We ran r2SCAN+rVV10 on Al₅O₆(NO₂)(OH)₂ [P1̄] and found that its G is 56 GPa and its E is 140 GPa.
We ran HSE on BaLaY₃Si₃O₁₃ [P2₁] and found that its κ_L along the highest-κ_L direction (HSE06, 300 K) is 1.46 W/(m·K).
When the (103) CuZn₂GaTe₄ surface [I4̄] is calculated with r²SCAN, the specific surface energy is 0.44 J m-2.
When Mg₅Ni₈O₁₃ [P3] (temperature: 300) is calculated with Boltzmann equation in PET-OMat, on a structure that the potential relaxed and DFT didn't, the mode-averaged relative phonon linewidth ⟨Γ/ω⟩ (MLFF + BTE, 300 K) is 1.48 %, the relative contribution of four-phonon processes to the scattering of heat-carrying modes at 300 K, from the Boltzmann transport equation with a machine-learned potential is 4.2 % and the cutoff MFP giving half of the total lattice thermal conductivity at 300 K by the BTE with a machine-learned force field is 78.3 nm.
We ran phonons at Γ and the response to a field (r2SCAN) on YInN₂ [R3̄m] (temperature: 600, bands: hse06, carriers: holes, doping: 19) and found that its total (electronic + ionic) dielectric constant passed to AMSET is 35.3 and its effective PO phonon energy ħω_PO is 72 meV.
When GeSeS [P21/c] is calculated with r²SCAN, the heat of formation is -0.35 eV per atom.
When NiPdO₃ [R3̄] is calculated with Meep, on r2SCAN+U with the gap of HSE06, the wire-grid PER at 365 nm is 33.4 dB and the WGP transmission T (λ = 365 nm) is 60 %.
When the (112̄0) barium zirconate surface [Pm3̄m] is calculated with r²SCAN, the specific surface energy is 1.32 J m-2.
We ran HSE on CaCl2O2 [P-3m1] and found that its calculated bandgap is 3.52 eV.
We ran HSE on CaFe₃Ti₄O₁₂ [R3] and found that its heat of formation is -2.71 eV per atom.
We ran B3LYP on TiO2 [C2/m] and found that its heat of formation is -3.30 eV per atom. In experiments on TiO2 (phase not stated), the formation enthalpy is -944 kJ/mol, or -3.261 eV/atom (298 K).
We ran r²SCAN on full-Heusler Ru₂ZrSn and found that its net magnetic moment μ is 0.00 μB/atom.
We ran r²SCAN on Co23B6 [Fm-3m] and found that its largest atomic magnetic moment is 2.23 μ_B, its J_s is 1.45 T, its abs(P(E_F)) is 53 % and its ferromagnetic stabilization energy relative to the lowest competing magnetic order is 23 meV per magnetic atom.
We ran r²SCAN on the (100) potassium dithioferrate surface [C2/c] and found that its specific surface energy is 0.45 J m-2.
When PmCu₂BS₄ [I4̄2m] is calculated with Boltzmann equation in r2SCAN, the wave-like tunneling fraction of the lattice thermal conductivity at 300 K from the Boltzmann transport equation with r2SCAN is 10.89 %, the r2SCAN Boltzmann-transport lattice thermal conductivity anisotropy (highest/lowest direction) at 300 K is 1.28, the smallest principal value of the lattice thermal conductivity tensor at 300 K from the Boltzmann transport equation with r²SCAN is 2.06 W/(m·K), the average frequency-normalised phonon broadening at 300 K at the r2SCAN level is 5.1 % and the lattice thermal conductivity (κ_xx + κ_yy + κ_zz)/3 at 300 K in r2SCAN is 2.44 W/(m·K).
We ran r²SCAN on TlIn₂S₄ [Fd3̄m] and found that its heat of formation is -0.60 eV per atom.
We ran r2SCAN+U on MnFe₂TiO₆ [R3] and found that its bulk modulus is 194 GPa.
We ran HSE on SrPbNdCoTi2O9 [P3c1] (remark: 4f levels left out) and found that its calculated bandgap is 3.35 eV.
When CaRh₂As₂ [I4/mmm] is calculated with revTPSS, the density ρ is 7.46 g/cm^3 and the DOS at the Fermi level is 0.72 per eV per atom.
We ran r²SCAN on monoclinic titanium monoxide (remark: the magnetic order is undecided) and found that its net magnetic moment μ is 0.00 μB/atom.
We ran HSE on K₄PbGe₃ [P4̄b2] and found that its calculated bandgap is 1.22 eV.
We ran HSE on cubic dicalcium germanide and found that its calculated smallest valence-to-conduction band separation at the same k-point is 1.08 eV.
When HfTiO2 [Imm2] is calculated with r2SCAN+U, the V/N is 10.9 Å^3/atom.
When ZrTeSe₂ [Pm] is calculated with HSE, the calculated smallest valence-to-conduction band separation at the same k-point is 0.95 eV and the calculated band gap including spin-orbit coupling is 0.66 eV.
When NaInTe₂ [Ibam] is calculated with r2SCAN+rVV10, the V/N is 30.9 Å^3/atom. As measured, NaInTe2 (I4/mcm) has a volume of 31.53 Å³/atom (diffraction).
We ran r²SCAN on LiAg₂AsTeS₃ [Pmn2₁] and found that its heat of formation is -0.33 eV per atom.
We ran r²SCAN on Mo2C8O2NCl4 [Amm2] (wavelength: 633, thickness: 10) and found that its a* (CIE 1976 L*a*b*) is 1, its yellowness (b*) is 27, its chroma in the L*a*b* color space is 27, its solar absorptance of a flat surface is 61 %, its visible light transmittance of a film 10 nm thick is 95 % and its width of the photon-energy range with indefinite permittivity is 2.09 eV.
We ran r²SCAN on Ba2Ti2Fe2As4O [I4/mmm] and found that its largest atomic magnetic moment is 2.89 μ_B, its J_s is 0.00 T, its abs(P(E_F)) is 0.00 % and its ferromagnetic stabilization energy relative to the lowest competing magnetic order is -256 meV per magnetic atom.
We ran rev-vdW-DF2 on Tl₂Pb₂O₃ [I2₁3] and found that its density ρ is 8.41 g/cm^3 and its E_compound − E_competing phases is 76 meV atom⁻¹.
We ran r2SCAN+rVV10 on GaSeCl [P3m1] and found that its bulk modulus is 27 GPa.
When the (130) Hf₄N₅ surface [I4/m] is calculated with r²SCAN, the specific surface energy is 1.39 J m-2.
When thallium(I) oxide [P3̄m1] is calculated with HSE, the assured hole complexity factor calculated with the HSE06 hybrid functional is 19.9, the assured m*_DOS,h (HSE06) is 1.81 m_e, the electron complexity factor (HSE06) is 8.4, the HSE06 conduction-band effective mass in the light-mass direction is 0.17 m_e, the maximum eigenvalue of the electron effective mass tensor at the HSE06 level is 0.41 m_e and the minimum vertical separation between the two lowest conduction bands near the CBM (HSE06) is 2.3 eV.